Calculated properties

Within DFT-r2SCAN, CdRb2F2Br2 [I4/mmm, #139] is found to have a theoretical smallest direct gap of 3.909 eV.
Cu2SrSiS4 [I-42m, #121] (biaxially strained by +3.6% in the (001) plane) was studied in HISS, where its theoretical smallest direct gap equals 2.785 eV, its strain energy E_s equals 12.56 meV/atom and its average in-plane stress (σ_xx + σ_yy)/2 (tensile > 0) equals 2.955 GPa. As measured, unstrained Cu2SrSiS4 (P31) has a smallest direct gap of 3.4 eV (powder, diffuse reflectance).
Hg3Zn5S5Se3 [P3m1] (-1.2% biaxial strain in the (0001) plane) was studied in r2SCAN+rVV10 (remark: doubtful: the gap is so narrow that the bands may be crossed or inverted), where its theoretical smallest direct gap equals 0.043 eV.
NbHfLaO6 [P-31c, #163] (biaxially strained by -1% in the (0001) plane) was studied in HSE12+SOC, where its theoretical smallest direct gap equals 5.909 eV.
Within DFT-HSE06, Sn2TiO6 [P-31m, #162] (at the lattice parameters of ZrSn2O6) is found to have a theoretical smallest direct gap of 3.791 eV.
SnPb2S2Se [P3m1, #156] was studied in HSEsol, where its theoretical smallest direct gap equals 0.275 eV.
Within DD-RSH-CAM, 4H-zinc sulphide [P6_3mc, #186] (at 7.5 GPa) is found to have a theoretical smallest direct gap of 4.348 eV. In the lab, ZnS (4H, P63mc) at ambient pressure shows a band gap of 3.85 eV.
chalcopyrite CuAlSe2 [I-42d] (+2.25% uniaxial strain along [110]) was studied in LC-ωPBE, where its theoretical smallest direct gap equals 7.123 eV, its strain energy E_s equals 2.912 meV/atom and its uniaxial stress (tension positive) equals 1.951 GPa. As measured, unstrained CuAlSe2 (I-42d) has a band gap of 2.5 eV (optical absorption and thermoreflectance).